First-principles data

| Crystal | Symmetry | System | Theory | Calculated band gap [eV] | experiment |
|---|---|---|---|---|---|
| D022 TaPd3 | I4/mmm | +1.6% uniaxial strain along [100] | r²SCAN | 0.00 | - |
| CoPt3 | Pm-3m | +2% biaxial strain in the (110) plane | mTASK | 0.00 | - |
| Ti3SbO2 | #164 | - | r²SCAN | 0.00 | - |
| PtTa2Te5Se | Cm | - | HSE | 0.00 | - |
| A15 Nb3Ge | Pm-3n | - | HSE | 0.00 | band gap 0 eV (a metal, no gap) |
| Co5RuMoW | #5 | [010] axis strained uniaxially by -0.8% | HSE | 0.00 | - |
| C4H5N3O2 | #1 | [010] axis strained uniaxially by -1% | SOGGA | 2.35 | - |
| CuRu9Fe2 | #123 | fixed Fe2Ni9Cu cell | DFT-LDA | 0.00 | - |
| Nb3Ru4In | R-3m | -1.5% biaxial strain in the (0001) plane | GGA-PBEsol | 0.00 | - |
| Hf4PtGa | I422 | - | DFT-LDA | 0.00 | - |
| Al3Mo2Cu | P4/mmm | +2% biaxial strain in the (001) plane, other dimensions held | TASK | 0.00 | - |
| CsSrP | P4/nmm | on the lattice of CsCaP | HSE | 2.23 | - |